Simulation summary

compound	space group	case	theory	enthalpy of formation [eV/atom]	expt.
ordered WIrIn<sub>0.5</sub>Ga<sub>0.5</sub>	P-4m2	-	r²SCAN	-0.09	-
TaS3	P21/m	-	r2SCAN+rVV10	-0.92	-
β-GaSe	P6<sub>3</sub>/mmc	-	r2SCAN+D4	-0.68	GaSe (phase not stated): formation enthalpy = -38 kcal/mol (298 K)
PbSn<sub>2</sub>GeTe<sub>4</sub>	R3m	-	r2SCAN+rVV10	-0.26	-
NiBeAs	F-43m	-	r²SCAN	-0.27	-
Ba3MgNb2O9	P-3m1	-	r²SCAN	-3.21	-
HfTaCP	R3m	-	r²SCAN	-1.08	-
Al<sub>4</sub>Ti<sub>3</sub>SnTa<sub>2</sub>Nb<sub>2</sub>O<sub>24</sub>	Pm	-	r²SCAN	-3.06	-
fcc Zr	-	nonmagnetic calculation	r²SCAN	0.07	-
L12 LaPb<sub>3</sub>	-	-	r²SCAN	-0.55	formation enthalpy = -229 kJ/mol, or -0.594 eV per atom (give or take 0.022, at 300 K, by direct isoperibol calorimetry)
Sc<sub>2</sub>Nb<sub>2</sub>C<sub>3</sub>	P4/mmm	-	r²SCAN	-0.61	-
BaGeF<sub>6</sub>	R-3m	-	r²SCAN	-3.37	-
Na2BiSbSe4	C2	-	r²SCAN	-0.79	-
Li2CuAgH4	I-42m, no. 121	-	HSE06	-0.17	-
MoOF<sub>4</sub>	P4/n	-	r²SCAN	-2.61	MoOF4 (P21/c): formation enthalpy = -1380 kJ/mol (298 K)
GaSn<sub>2</sub>Bi	I-42d	-	r2SCAN+rVV10	0.05	-